Simulation summary

Ni₂PdSi (space group Cmcm) was studied in r2SCAN meta-GGA, where its volume equals 12 Å³ per atom.

Within r2SCAN meta-GGA, TaVB (space group P4₂/mnm) is found to have a volume of 13 Å³ per atom.

LaAlGe (space group I41md) was studied in r2SCAN meta-GGA, where its volume equals 24 Å³ per atom. In the lab, it shows a volume of 23.23 Å³/atom (diffraction).

Within r2SCAN meta-GGA, ZrSb (space group P2₁3) is found to have a volume of 23 Å³ per atom.

double perovskite Sr₂YSbO₆ was studied in r2SCAN meta-GGA, where its volume equals 14 Å³ per atom.

gamma-Bi₂Sn₂O₇ was studied in r2SCAN meta-GGA, where its volume equals 14 Å³ per atom.

ZnCN₂ (space group I4̄2d) was studied in r2SCAN meta-GGA, where its volume equals 13 Å³ per atom. As measured, ZnCN2 (I-42d) has a volume of 13.16 Å³/atom (293 K, diffraction).

ordered Ge₀.₁₂₅Si₀.₈₇₅ (space group P4̄3m) was studied in r2SCAN meta-GGA, where its volume equals 20 Å³ per atom.

Within r2SCAN meta-GGA, Ti₈W₇ (space group P4₂/mnm) is found to have a volume of 16 Å³ per atom.

Within r²SCAN+rVV10, CaO is found to have a volume of 14 Å³ per atom. In experiments on CaO (Fm-3m), the volume is 13.95 Å³/atom (298 K, diffraction).

Within r2SCAN meta-GGA, Cs2HfTe3O12 (space group R-3m) is found to have a volume of 15 Å³ per atom.

SrCd2Ga2 (space group I4/mmm) was studied in r2SCAN meta-GGA, where its volume equals 23 Å³ per atom.

BaMg5Sb4 (space group P-3m1) was studied in r2SCAN meta-GGA, where its volume equals 29 Å³ per atom.

CoBe₃ (space group Fm3̄m) was studied in r²SCAN+rVV10, where its volume equals 8 Å³ per atom.

Within r2SCAN meta-GGA, ordered Mg₀.₅Zn₀.₅S (space group I4̄2d) is found to have a volume of 21 Å³ per atom.

Y3HfN4 (space group Cmmm) was studied in r2SCAN meta-GGA, where its volume equals 14 Å³ per atom.

cubic perovskite SrCoO₃ (space group Pm3̄m) was studied in r2SCAN meta-GGA, where its volume equals 11 Å³ per atom. Experiment gives it a volume of 11.23 Å³/atom (diffraction).

HfMoTc2 (space group Fm-3m) was studied in r2SCAN meta-GGA, where its volume equals 16 Å³ per atom.

ZrFe6Ge6 (space group P6/mmm) was studied in r2SCAN meta-GGA, where its volume equals 14 Å³ per atom. Measurements on it find a volume of 13.59 Å³/atom (diffraction).

LiNi₄Cd₈ (space group I4/mmm) was studied in r2SCAN meta-GGA, where its volume equals 18 Å³ per atom.

Lu₂MoO₆ (space group C2/c) was studied in r2SCAN meta-GGA, where its volume equals 12 Å³ per atom.

Sc₂Fe₃Si (space group P6₃/mmc) was studied in r2SCAN meta-GGA, where its volume equals 14 Å³ per atom.

Within r2SCAN meta-GGA, ThCo₂As₂ (space group P4/nmm) is found to have a volume of 16 Å³ per atom.

HgGa₄Sb₄Te (space group R3m) was studied in r²SCAN+rVV10, where its volume equals 30 Å³ per atom.